Calculated properties

HNb₂ (C222) by vdW-DF-cx => lowest zone-center optical phonon frequency (negative if imaginary) 158.2 cm-1
As₂S₃ (Pnma) by PET-OMat-S+D3(BJ) (machine-learned potential) => average volume per atom 21.0 Å³/atom [lab value: As2S3 (P21/c): volume 23.38 Å³/atom (diffraction)]